First-principles data

Compound  Space group  Case  lab value  Method  Remark  Result
HfTiN$_2$  P4/mmm, No. 123  -  -  DFT (PBEsol)  -  density 10.07 g/cm³; mean distance to the nearest neighbour 2.185 Å; mean distance from Hf to its 6 nearest neighbours 2.189 Å; mean distance from Ti to its 6 nearest neighbours 2.189 Å
HfNbC$_2$ (10$\bar{1}$0)  R$\bar{3}$m, No. 166  4.6 Å thin film  -  r2SCAN meta-GGA  -  work function 4.21 eV
SnGe$_3$  P3m1, No. 156  neutral interstitial H (H$_{\mathrm{i}}$), 36-atom supercell, Ge-rich conditions  -  DFT (PBEsol)  -  defect formation energy 1.01 eV
TiVO$_4$  Cmmm, No. 65  +1% biaxial strain in the (001) plane, {001} in the parent tetragonal cell  -  DFT (PBE)  -  density of states within about 0.4 eV of the Fermi level 0.421 states/eV per atom; spin polarisation near the Fermi level 92.01 %; largest spin moment on one atom 0.962 μB
strontium tin oxide  Imma, No. 74  N dopant on an O site (NO) (3-fold site), on 1 of 24 sublattice sites  -  DFT (PBEsol)  -  net spin moment of the cell 1.002 μB; largest spin moment on one atom 0.521 μB
3R-tungsten disulphide  R3m, No. 160  free-standing 2D crystal, layer count 4  WS2 (R3m): ionisation energy = 5.74 eV (film, 1 layer)  PBE0@PBE  doubtful  ionization potential 5.47 eV
NbCu  P6$_3$/mmc, No. 194  Ta dopant on a Nb site (TaNb), on 1 of 16 sublattice sites  -  DFT (PBE)  -  density of states within about 0.4 eV of the Fermi level 0.831 states/eV per atom
Hf$_2$TiS$_6$  C2/m, No. 12  -  -  rev-vdW-DF2  doubtful  mean electron mass 0.65 electron masses